{"formula": "tetragonal Ca2Ni7ZnP3", "sg": "#119", "xc": "DFT-PBE", "formation enthalpy [eV atom⁻¹]": -0.6}
{"formula": "orthorhombic TiIrCoNi", "sg": "#47", "xc": "DFT-PBEsol", "net spin moment [μB per atom]": 0.2}
{"formula": "hexagonal titanium", "sg": "#191", "case": "pressurized to 2 GPa", "xc": "DFT-PBEsol", "V/N [Å^3/atom]": 16, "experiment": "Ti (P63/mmc) at ambient pressure: volume 17.64 Å³/atom (diffraction)"}
{"formula": "rhombohedral ordered Ge1.5Si1.5N4", "sg": "#146", "case": "constrained to the Hf3Si3N8 lattice", "xc": "DFT-PBEsol", "average nearest-neighbour interatomic distance [Å]": 1.797, "average distance from the Ge site to its 4 nearest neighbors [Å]": 1.928}
{"formula": "ordered InTe0.5Se0.5", "case": "2D sheet, biaxially strained in plane by -1%", "xc": "DFT (LDA)", "ionization energy [eV]": 5.4}
{"formula": "tetragonal HfW2VN2", "sg": "#99", "xc": "SevenNet-0 (machine-learned potential)", "V/N [Å^3/atom]": 12}
{"formula": "cubic PdGeAs", "sg": "#216", "xc": "DFT (LDA)", "mass density [g/cm3]": 7.894, "average nearest-neighbour interatomic distance [Å]": 2.589, "lattice parameter along the a axis [Å]": 5.978, "average distance from the Pd site to its 8 nearest neighbors [Å]": 2.589}
{"formula": "B3 zinc oxide", "xc": "DFT-PBE", "remark": "doubtful", "mass density [g/cm3]": 5.449, "experiment": "ZnO (P63mc): density 5.606 g/cm³ (bulk)"}